First-principles data

- In4AlAs3Sb2 in Cm, No. 8, (010) surface, 8.7 Å thick film: GGA-PBEsol CBM depth below vacuum 3.9 eV
- alpha-PbO2-type tin dioxide in Pbcn, No. 60, Ca_Sn center, 1 of 8 replaced: optPBE-vdW theoretical width of the largest electronic gap close to EF 1.484 eV, theoretical E_LUMO − E_HOMO 0.000 eV [expt.: SnO2 (Pbcn): band gap = 3.74 eV (film, optical transmission)]
- CdGaAsS in R3m, No. 160, (11-20) surface, 16.2 Å thick film: DFT-LDA CBM depth below vacuum 4.6 eV
- Y2TaNbO8 in Cm, No. 8, substitutional vanadium on the tantalum site, 1 of 4 replaced: DSH theoretical width of the largest electronic gap close to EF 6.046 eV, theoretical E_LUMO − E_HOMO 6.046 eV
- Cs4PtO4 in C2/m, No. 12, (010) surface, 9.9 Å thick film: HSE theoretical minimum direct energy gap 0.308 eV
- LaYO3 in R-3: HSE a-axis lattice constant 5.962 Å, cell length c 15.52 Å, density ρ 5.752 g/cm³, mean nearest-neighbor separation 2.274 Å, separation of the closest pair of atoms 2.253 Å
- Ba2RuZnN in P4/mmm, No. 123, C_N center, 1 of 6 replaced: HSE D(E) averaged from about 0.4 eV below to about 0.4 eV above EF 0.468 states/eV per atom
- BaP2O4H4 in P2/c, No. 13: DD-RSH-CAM theoretical width of the largest electronic gap close to EF 8.642 eV, theoretical E_LUMO − E_HOMO 8.642 eV
- In4Al4P5Sb3 in Pm, neutral Al vacancy (site 1 of 4), 64-atom cell, from the pure elements: mBEEF (remark: doubtful: it includes the strain energy of another functional's geometry) defect formation enthalpy ΔHf 3.5 eV
- Ni3Cu2Al3 in P-1, No. 2: DFT-LDA (remark: doubtful: it includes the strain energy of another functional's geometry) enthalpy of formation -0.4 eV per atom
- Zr2VN2 in C2/m, No. 12, (110) surface, 12.3 Å thick film: HSE D(E) averaged from about 0.2 eV below to about 0.2 eV above EF 0.363 states/eV per atom
- Ta3WMo2 in Cmmm, No. 65: EAM (force field) bulk modulus B0 233 GPa
- Al in R-3m: DFT-LDA D(E) averaged from about 0.2 eV below to about 0.2 eV above EF 0.410 states/eV per atom, average vF 12.51 10⁵ m/s
- SrMg2P2O8 in P-3, No. 147, (10-11) surface, 7.8 Å thick film: GGA-PBEsol ionization potential (IP) 6.4 eV
- TiCu2Al in Fm-3m, Mn substituting for Al, 1 in 8: GGA-PBEsol D(E) averaged from about 0.4 eV below to about 0.4 eV above EF 0.482 states/eV per atom, spin polarization around the Fermi energy -16.42 %, net spin magnetisation per cell 3.69 Bohr magnetons, largest on-site spin moment 3.408 Bohr magnetons
- Mg2Cd3ZnS6 in P3m1, No. 156, Cu_Cd center (site 1 of 3), 1 of 12 replaced: HSE (remark: doubtful: it includes the strain energy of another functional's geometry) substitution energy 2.0 eV
- In5Ga2As2Sb5 in R3m, neutral Sb vacancy (site 3 of 5), 42-atom cell, from the pure elements: r²SCAN defect formation enthalpy ΔHf 2.3 eV
- Cs3AgF4 in Immm, (100) surface, 10.1 Å film: GGA-PBEsol E_surf 0.3 J/m^2
- Ni6GaAl5 in Cmmm, No. 65: HISS theoretical band gap Eg 0.0 eV
- Pd5Au7 in C2/m, No. 12, (100) surface, 12.8 Å thick film: r²SCAN mean nearest-neighbor separation 2.802 Å, height difference between the highest and lowest nuclei in the film 11.30 Å, separation of the closest pair of atoms 2.762 Å
- Pd2CuSn in P4/mmm, No. 123, As_Sn center, 1 of 8 replaced: r²SCAN substitution energy 0.9 eV
- Ga8Te3SeS4 in P1, No. 1, neutral Se_Te center (site 1 of 3), pure-element reservoirs, 32-atom supercell: HSE06+D3(BJ) (remark: doubtful: it includes the strain energy of another functional's geometry) defect formation enthalpy ΔHf -0.5 eV
- Sr2Pt4Zn3Ga in P-4m2, neutral Ga-on-Zn antisite (4-fold site), 30-atom cell: r²SCAN D(E) averaged from about 0.4 eV below to about 0.4 eV above EF 0.334 states/eV per atom
- Si8CGe7 in Cm, No. 8: GGA-PBEsol D(E) averaged from about 0.4 eV below to about 0.4 eV above EF 0.094 states/eV per atom
- MoGe2O6 in C2/c, (001) surface, 10.6 Å film: SevenNet-l3i5 (machine-learned potential) E_surf 0.9 J/m^2
- Hf2TaGe2 in P4/mbm, No. 127: SevenNet-0 (machine-learned potential) (remark: without LO-TO splitting) highest Γ-point phonon frequency 218 cm^-1
- TiV2Si6 in C222, No. 21, Nb_V center, 1 of 8 replaced: r²SCAN D(E) averaged from about 0.4 eV below to about 0.4 eV above EF 0.340 states/eV per atom
- MnP-type palladium monosilicide, (110) surface, 7.3 Å thick film: GGA-PBEsol D(E) averaged from about 0.2 eV below to about 0.2 eV above EF 0.303 states/eV per atom
- ScIn2AlN4 in R-3m, No. 166, neutral Vac_N center (next to 3 In and 3 Sc), pure-element reservoirs, 32-atom supercell: GGA-PBEsol defect formation enthalpy ΔHf 2.9 eV
- AgPd4Sn in F-43m, No. 216: GAM volume 18 A^3/atom
- Sr2TiSnO6 in Fm-3m, No. 225: MACE-MPA-0+D3(BJ) (machine-learned potential) enthalpy of formation -2.9 eV per atom
- CsIn3 in I-4m2, No. 119: HSE theoretical width of the largest electronic gap close to EF 0.214 eV, theoretical E_LUMO − E_HOMO 0.214 eV